First-principles data

1. AsGa$_{4}$In$_{2}$PSb$_{4}$ (Cm), lattice fixed to that of In$_{2}$Al$_{4}$AsPSb$_{4}$: DFT-PBEsol calculated band gap 0.00 eV
2. Mn$_{5}$Ni (P-62m): DFT (LDA) calculated band gap 0.00 eV
3. Mn$_{4}$Ni$_{5}$ (I4/mmm): HSE03 (remark: not the ground state; doubtful) calculated band gap 0.00 eV
4. As$_{3}$PSi$_{4}$Ti$_{2}$V$_{2}$ (I4mm): r2SCAN+SOC calculated band gap 0.00 eV
5. ordered PbSe$_{0.5}$Te$_{0.5}$ (P4/mmm): DFT-HSE06 calculated band gap 0.53 eV [experimental value: PbSe0.5Te0.5 (alloy, Fm-3m): band gap = 0.3 eV (300 K, optical gap)]
6. C$_{4}$H$_{8}$N$_{10}$O$_{8}$ (P-1): r2SCAN+D3(BJ) calculated band gap 2.84 eV
7. C$_{4}$H$_{6}$N$_{4}$O$_{3}$S$_{2}$ (P-1), -1.5% biaxial strain parallel to (100): r2SCAN+D3(BJ) calculated band gap 3.58 eV
8. CdIn$_{2}$O$_{6}$Si (R3), +4.5% [0001] uniaxial strain, lateral dimensions fixed: DFT-r2SCAN calculated band gap 1.67 eV